formula, space group, system, functional, remark, result, measured
In₄GaP₃Sb₂, R3m, "biaxial ε_∥ = -0.8%, (112̄0) plane", DFT-PBEsol, -, lowest q = 0 optical phonon frequency ν_opt (minus sign if imaginary) 25.87 1/cm, -
rutile GeO₂, P4₂/mnm, under +1.8% shear between [001] and [100], AM05, without LO-TO splitting, ω_max(Γ) 808 1/cm, "unstrained GeO2 (rutile, P42/mnm): highest zone-centre phonon 870 cm⁻¹ (B2g Raman)"
PbFCl-type LaSeF, -, -, SOGGA, -, lowest q = 0 optical phonon frequency ν_opt (minus sign if imaginary) 81.69 1/cm, -
stannite-type Cu₂CdSnTe₄, -, -, r2SCANh, -, calculated E_g 0.71 eV, -
Yb₂ScInO, P4/mmm, -, r2SCAN+rVV10, -, calculated E_g 0.00 eV, -
RbZnInBr₆, P312, -, r2SCAN+D3(BJ)-ATM, -, static dielectric constant ε_0 7.5, -
TaNb₂N₃, P4/mmm, -, MS1, -, average volume per atom 12.7 Å³ per atom, -
Sn₂Ge₃Si₃, R3m, -, DFT (LDA), without LO-TO splitting, ω_max(Γ) 434 1/cm, -
WAl, Pm3̄m, -, optB88-vdW, doubtful: it includes the strain energy of another functional's geometry, formation energy per atom 0.37 eV atom⁻¹, -
GaCl₂Br, C2/m, under 4.5 GPa, rVV10, -, lowest q = 0 optical phonon frequency ν_opt (minus sign if imaginary) -34.82 1/cm, -
V₂H, C222, -, DFT-HSE06, -, lowest q = 0 optical phonon frequency ν_opt (minus sign if imaginary) 225.2 1/cm, -
BeCd3Se2Te2, Fmm2, -, r2SCAN+D3(BJ)-ATM, -, average volume per atom 28.0 Å³ per atom, -
HgCl₃, C2, -, EV93, -, calculated E_g 2.72 eV, -
orthorhombic CaGeO₃ perovskite, -, -, evGW0@PBEsol, -, calculated E_g 4.38 eV, -
Ni₃N, P6₃22, "biaxial ε_∥ = +1.2%, (101̄0) plane", DFT-PBEsol, -, lowest q = 0 optical phonon frequency ν_opt (minus sign if imaginary) 144.6 1/cm, -
Mg₃NiSc₄, Im3̄m, -, DFT-r2SCAN, doubtful: the cell and its end members may not have kept one structure, enthalpy of mixing ΔH_mix from the Pm3̄m end members MgSc and NiSc 105.8 meV atom⁻¹, -
Nb₅Pb, Cmmm, -, MACE-MPA-0 (machine-learned potential), -, incompressibility 173 GPa, -
B33 HfNi, -, -, DFT-r2SCAN, -, formation energy per atom -0.50 eV atom⁻¹, "formation enthalpy -96.6 kJ/mol (298 K, direct synthesis calorimetry)"
Cu₂SnCl₆, R3̄, -, rVV10, -, modulus of rigidity (Hill average) 9.24 GPa; VRH-averaged elastic modulus E 24.12 GPa; elastic tensor component C11 46.00 GPa; elastic tensor component C12 18.03 GPa; elastic tensor component C13 8.59 GPa, -
InGa₂AlP₄, P4̄m2, -, GFN1-xTB (tight binding), -, average volume per atom 22.9 Å³ per atom, -
SrZrSeO₆, P312, -, DFT-r2SCAN, without LO-TO splitting, ω_max(Γ) 693 1/cm, -
alpha-N, Pa-3, -, PBEsol+D3(BJ), -, average volume per atom 23.2 Å³ per atom, -
PbRe₂O₆, P3̄1m, -, PBEsol+U+SOC, -, net spin moment 0.20 Bohr magnetons per atom, -
SrCdSSe, R3m, -, DFT-HSE06, -, calculated E_g 2.59 eV, -